Simulation summary

Within rev-vdW-DF2, monoclinic HfPtS4 [P2/m] (-1.6% uniaxial strain along [001]) is found to have an effective mass of electrons of 0.43 m_e.
Within SevenNet-0 (machine-learned potential), monoclinic PtHgO2 [P2_1/c] (remark: doubtful: it relaxed to a cell whose proportions differ from the given one's by over 8%) is found to have a Hill shear modulus of 17.46 GPa and a modulus of elasticity (Hill average) of 48.46 GPa.
Within DFT (PBE), Ba2TiRuO6 [P4/mmm] is found to have a lattice parameter a of 4.019 angstrom, a unit-cell edge length c of 8.118 angstrom, a D_calc of 6.581 g/cc, an average nearest-neighbor distance ⟨dNN⟩ of 2.172 angstrom, a d_min(Ti–first shell) of 1.996 angstrom and a longest Ti–neighbour distance in the first coordination sphere of 2.009 angstrom.
Within MACE-MPA-0 (machine-learned potential), trigonal HgZnSe2 [P3m1] (+0.8% biaxial strain in the (10-10) plane) is found to have a mean atomic volume of 27.4 Å³/atom.
Within PET-OMat-S (machine-learned potential), rhombohedral LaCrO3 [R-3c] is found to have a mean atomic volume of 12.2 Å³/atom. Experiment gives LaCrO3 (R-3c) a volume of 11.79 Å³/atom (diffraction).
rhombohedral InGaO3 [R-3] (-0.8% biaxial strain in the (0001) plane) was studied in MACE-MPA-0 (machine-learned potential), where its E_strain equals 1.622 meV/atom and its average in-plane normal stress (+ tensile, − compressive) equals -2.836 GPa.
GaP (+0.8% biaxial strain in the (001) plane) was studied in GFN1-xTB (tight binding), where its E_strain equals 0.925 meV/atom and its average in-plane normal stress (+ tensile, − compressive) equals 0.821 GPa.
TiTa2WCo8 [P3m1] was studied in revTPSS, where its net magnetization equals 0.41 μB per atom.
orthorhombic ZrMn2Fe4Al6 [Immm] was studied in DFT (PBE), where its ΔHf equals -0.36 eV/atom.
Within vdW-DF-cx, rhombohedral LaYAl2O6 [R32] (+2.4% uniaxial strain along [11-20]) (remark: doubtful: the cells may differ in a second way, such as a distortion that only some of them made, so their differences needn't come from the stated change) is found to have an effective mass of electrons of 1.08 m_e.
Within DFT (LDA), tetragonal Sr2HfSnO6 [I4/m] (remark: doubtful) is found to have an effective mass of electrons of 0.49 m_e.
Within SevenNet-0 (machine-learned potential), orthorhombic WMoIrAg [Pmm2] (remark: doubtful: it relaxed to a cell whose proportions differ from the given one's by over 8%) is found to have a lowest ω_opt(Γ) (< 0 if imaginary) of 59.78 cm^-1.
Within PBE+U, monoclinic Na2ScCoF7 [C2/m] is found to have a max. atomic spin moment ms of 2.790 μ_B.
tetragonal In2AsSb [P4/mmm] was studied in DFT (r2SCAN), where its electronic DOS in a window of about ±0.2 eV centered on the Fermi energy equals 0.562 states/eV per atom and its average vF equals 7.759 10⁵ m/s.
rhombohedral Mg7SeTe6 [R-3m] (+2.4% biaxial strain in the (0001) plane) was studied in PET-OMat-S+D3(BJ) (machine-learned potential), where its mean atomic volume equals 25.4 Å³/atom.
Within DFT (PBE), rhombohedral Zr2Ta3C5 [R-3m] is found to have an electronic DOS in a window of about ±0.2 eV centered on the Fermi energy of 0.272 states/eV per atom.
Within DFT (PBE), cubic In4Sb3P [P-43m] is found to have a D_calc of 5.257 g/cc, an average nearest-neighbor distance ⟨dNN⟩ of 2.727 angstrom, a lattice parameter a of 6.465 angstrom and a mean bond length between the Sb site and its 4 nearest neighbours of 2.852 angstrom.
trigonal Mg3SSe2 [P3m1] was studied in SevenNet-0 (machine-learned potential) (remark: without LO-TO splitting), where its top zone-centre optical mode equals 330 cm^-1.
Ge5Si3 [P3m1] was studied in DFT (PBEsol), where its mean atomic volume equals 21.8 Å³/atom.
trigonal Ga2InPSb2 [P3m1] (on the lattice of Ga2InAsSb2) was studied in DFT (PBEsol), where its average nearest-neighbor distance ⟨dNN⟩ equals 2.608 angstrom and its mean bond length between the P site and its 4 nearest neighbours equals 2.567 angstrom.
Within PBE+D3(BJ), BeCl2 [P-3m1] is found to have a low-frequency dielectric constant of 36.2.
Within DFT (PBE), trigonal TaSi2C3 [P3m1] is found to have an electronic DOS in a window of about ±0.2 eV centered on the Fermi energy of 0.395 states/eV per atom, a direction-averaged Drude plasma frequency of 2.658 eV, an unscreened plasma energy in the basal plane of 2.547 eV, a ħω_p,c of 2.868 eV, a direction-averaged ρλ of 20.04 10⁻¹⁶ Ω m² and a bulk resistivity × MFP, basal plane of 24.37 10⁻¹⁶ Ω m².
trigonal Cd4Hg2STe5 [P3m1] (-2% uniaxial strain along [0001]) was studied in DFT (LDA), where its mean atomic volume equals 31.8 Å³/atom.
Within PBE+U, rhombohedral Sr2MnB6O12 [R-3] is found to have a lattice parameter a of 6.999 angstrom and a unit-cell edge length c of 17.12 angstrom.
cubic CaSO4 [F-43m] was studied in SCAN (remark: doubtful: the differences between the cells may be largely numerical noise or rounding), where its hole effective mass (harmonic mean over directions) equals 4.059 m_e.
hexagonal BN [P-6m2] was studied in r2SCAN+rVV10, where its lattice parameter a equals 2.502 angstrom, its unit-cell edge length c equals 6.450 angstrom, its D_calc equals 2.357 g/cc, its average nearest-neighbor distance ⟨dNN⟩ equals 1.445 angstrom, its d_min(N–first shell) equals 1.445 angstrom and its longest N–neighbour distance in the first coordination sphere equals 1.445 angstrom. Experimentally, BN (P-6m2) has a = 2.504, c = 6.674 Å (α-BN, graphite type). Experimentally, BN (hexagonal B12) has a density of 2.25 g/cm³ (X-ray density).
FeSi-type RuSi [P213] was studied in DFT (PBEsol), where its mean atomic volume equals 12.9 Å³/atom.
Within SevenNet-0 (machine-learned potential), trigonal Au3Ag3In2Sn [P3m1] is found to have a ΔHf of -0.06 eV/atom.
Within DFT (PBEsol), In2Ga2PAs3 [Pm] is found to have a mean atomic volume of 24.6 Å³/atom.
Within vdW-DF-cx, orthorhombic YSc6InN8 [Cmmm] (+1.5% biaxial strain in the (001) plane) is found to have an effective mass of electrons of 0.26 m_e.
Within vdW-DF-C09, rhombohedral Bi8Te9 [R-3m] (+1% biaxial strain in the (0001) plane) is found to have a theoretical E_gap of 0.00 eV.
Within DFT (PBE), monoclinic ScGaN2 [C2/m] (on the lattice of ScInN2) (remark: doubtful) is found to have a hole effective mass (harmonic mean over directions) of 0.262 m_e.